Calculated properties

PBE+D3(BJ) gives VCl2 in C2/m, monoclinic ((001) biaxial strain, ε = +2.25%) a max. atomic spin moment ms of 2.407 μ_B, an energy relative to the unstrained structure of 3.800 meV per atom and a mean in-plane stress σ∥ (positive = tensile) of 1.664 GPa.

PBE+U predicts that FeV3O7 in R-3, rhombohedral has a max. atomic spin moment ms of 4.210 μ_B.

PBE gives Sr2CoVO6 in P4/mmm, tetragonal (external pressure of 4 GPa) (remark: doubtful) a max. atomic spin moment ms of 1.481 μ_B.

Experimentally, MnBr2 (trigonal, P-3m1) has an ordered moment of 5 μB (for Mn, 1.35 K). HSE06 gives MnBr2 in C2/m, monoclinic a max. atomic spin moment ms of 4.540 μ_B.

PBE+D2 gives a freestanding sheet of RuCrCl6 a max. atomic spin moment ms of 2.621 μ_B.

PBE predicts that ZrCr4Si2 in P42/mnm, tetragonal has a max. atomic spin moment ms of 0.000 μ_B.

PBE predicts that FeLa2BiO6 in R-3, rhombohedral (-1.6% strain applied along the [1-100] axis) has a max. atomic spin moment ms of 4.123 μ_B.

PBE gives Zn2NiO3 in P-3m1 a max. atomic spin moment ms of 1.532 μ_B.

PBE+U predicts that Mg6CuMnO8 in P4/mmm, tetragonal has a max. atomic spin moment ms of 4.420 μ_B.

PBEsol gives VRu2NbO8 in Pm, monoclinic (with the lattice vectors of VTa2NbO8) (remark: doubtful) a max. atomic spin moment ms of 0.469 μ_B.

PBE predicts that CrRe7Ge14 in Cm, monoclinic has a max. atomic spin moment ms of 1.120 μ_B.

r²SCAN predicts that CaLuCrO4 in Cmcm, orthorhombic has a max. atomic spin moment ms of 2.730 μ_B.

LAK predicts that Mn5S4Se in R3m, rhombohedral (with the lattice vectors of Cd5S4Se) has a max. atomic spin moment ms of 4.534 μ_B.

r²SCAN gives CaTi2Mn2O9 in Pmmn, orthorhombic a max. atomic spin moment ms of 2.790 μ_B.

PBE predicts that FeRh3Pb5 in Fmmm, orthorhombic has a max. atomic spin moment ms of 2.430 μ_B.

PBE+U predicts that Na6PtV2F18 in P1, triclinic has a max. atomic spin moment ms of 0.980 μ_B.

LDA+U predicts that NaVPO5 in C2/c (spins ferromagnetic) has a max. atomic spin moment ms of 1.008 μ_B.

PBE0 predicts that ScAu2FeO4 in C2/m, monoclinic ((001) biaxial strain, ε = +1%) has a max. atomic spin moment ms of 4.207 μ_B.

PBE predicts that La3MnNi2Si7 in Amm2, orthorhombic has a max. atomic spin moment ms of 2.390 μ_B.

r²SCAN predicts that CsMnAs in P4/nmm has a max. atomic spin moment ms of 3.801 μ_B.

HSE06 predicts that cubic BaFeO3 in Pm-3m, cubic has a max. atomic spin moment ms of 3.767 μ_B.

HSE06 predicts that Bi2TiCoO6 in Fm-3m, cubic (remark: doubtful: a missing or small moment may come from starting with too little spin, or none) has a max. atomic spin moment ms of 0.265 μ_B.

PBE+U predicts that MgCrFe4O8 in Imm2, orthorhombic has a max. atomic spin moment ms of 4.310 μ_B.

PBE+U predicts that CsVS2O6 in Cc, monoclinic has a max. atomic spin moment ms of 1.900 μ_B.

r²SCAN predicts that RbMnInF6 in Imma has a max. atomic spin moment ms of 4.610 μ_B.

In the lab, unstrained MnO (R-3m) shows an ordered moment of 4.61 μB (for Mn, 2 K, neutron powder diffraction). WC gives MnO in R-3m, rhombohedral ((0001) biaxial strain, ε = -1.5%) a max. atomic spin moment ms of 4.345 μ_B.

PBEsol predicts that RuCoNi2Al5 in Pmm2 (at 16 GPa) (remark: doubtful) has a max. atomic spin moment ms of 0.513 μ_B.

mBJ gives Mn2TiMoO7 in Cm, monoclinic a max. atomic spin moment ms of 4.529 μ_B.

PBEsol gives Fe3Co3Si2 in R3m, rhombohedral ((0001) biaxial strain, ε = -4.5%) a max. atomic spin moment ms of 2.598 μ_B, an energy relative to the unstrained structure of 76.50 meV per atom and a mean in-plane stress σ∥ (positive = tensile) of -25.88 GPa.

PBE+U predicts that Gd3Ni4Si2P2 in Immm has a max. atomic spin moment ms of 6.920 μ_B.

In the lab, LiCrO2 (R-3m) shows an ordered moment of 2.68 μB (for Cr, give or take 0.13). PBEsol gives LiCrO2 in C2/m, monoclinic a max. atomic spin moment ms of 2.834 μ_B.

PBE+U gives BaV3O6 in R3m, rhombohedral a max. atomic spin moment ms of 1.730 μ_B.